Simulation summary

Mo₃Al₅ (space group P4/mmm), +3% shear strain between [110] and [001]; EAM (force field); ΔE vs. the undeformed cell: 1.425 meV per atom; shear stress: 0.883 GPa
BaSrTi₂O₆ (BST50) (space group R3m), -2% biaxial strain in the (0001) plane; GW (G₀W₀@PBE); computed smallest valence-to-conduction band gap at the same k-point: 3.343 eV [experimental value: BaSrTi2O6 (alloy, Pm-3m): smallest direct gap = 3.96 eV (film, optical transmittance)]
ordered In₀.₅Ga₀.₅N (space group I-42d); r²SCAN (remark: doubtful: it includes the strain energy of another functional's geometry); ΔE relative to P-6m2: -297.8 meV per atom
AgCoAl (space group I4mm), +1.5% biaxial strain in the (001) plane; GGA-PBEsol; DOS near EF (about ±0.2 eV): 0.483 states/eV per atom; ΔE vs. the undeformed cell: 2.894 meV per atom; average of the two in-plane principal stresses (tension taken as positive): 2.273 GPa
K₂Zn₃N₂Te (space group P6/mmm), at 1.5 GPa; BLYP; mean atomic volume: 25.5 A^3/atom
MgSc2S4 (space group Fd-3m); GGA-PBE; directional harmonic mean hole mass ⟨1/mh*⟩⁻¹: 0.562 m_0
alpha-gallium oxide, +1% uniaxial strain along [0001]; GLLB-SC; directional harmonic mean hole mass ⟨1/mh*⟩⁻¹: 1.534 m_0
rutile TiO2 (space group P42/mnm); GGA-PBEsol (remark: doubtful); frequency of the lowest Γ-point optical mode (negative values denote imaginary frequencies): 69.44 cm^-1